Benchmark for NaTeF5 (Pnma)

Volume. Calculations give 14.67 Å³/atom with r2SCAN+rVV10 and 15.22 Å³/atom with DFT (r2SCAN). Measurements give 15.44 Å³/atom (diffraction).